Computed values

The (0 0 1) facet of monoclinic F8 Mg1 Y2 (C2/m) (8.6 Å thick layer) was studied in PBEsol, where its calculated band-gap energy equals 6.6 eV.

The (0 1 0) facet of orthorhombic Bi2 Cs2 Pd1 (Cmcm) (7.6 Å thick layer) was studied in HSE12, where its calculated band-gap energy equals 1.2 eV.

The (1 1 0) facet of tetragonal In3 Pd1 Sc4 (P4/mmm) (7.0 Å thick layer) was studied in HSEsol, where its calculated band-gap energy equals 0.0 eV.

Within PBEsol, Ba6Pt2Au (P-31m) is found to have a calculated band-gap energy of 0.0 eV.

Within vdW-DF2, 3R-TaSe2 (R3m) is found to have a calculated band-gap energy of 0.0 eV. In experiments on it, the band gap is 0 eV (a metal, no gap).

Within N12, the (11-20) facet of hexagonal dipotassium ditelluride (KTe) (P63/mmc) (11.1 Å thick layer) is found to have a calculated band-gap energy of 0.8 eV.

The (11-20) facet of rhombohedral Al5 Cu1 Ni2 (R3m) (4.2 Å thick layer) was studied in PBEsol, where its calculated band-gap energy equals 0.0 eV.

The (10-11) facet of rhombohedral O2 Zr3 (R-3c) (9.2 Å thick layer) was studied in HSE06, where its calculated band-gap energy equals 0.0 eV.

Within HSE06, monoclinic Co1 Fe3 Ni6 Pt4 (Pm) is found to have a calculated band-gap energy of 0.0 eV.

Within r²SCAN+SOC, orthorhombic ordered Hf0.5Zr0.5AsS (Imm2) is found to have a calculated band-gap energy of 0.0 eV.

Within HSE06, the (110) surface of MgMo4Ir5 (P4/mmm) (5.9 Å film) is found to have a calculated band-gap energy of 0.0 eV.

The (001) surface of Rb2VSe5 (C2) (4.9 Å film) was studied in HSE06 (remark: not the ground state), where its calculated band-gap energy equals 2.3 eV.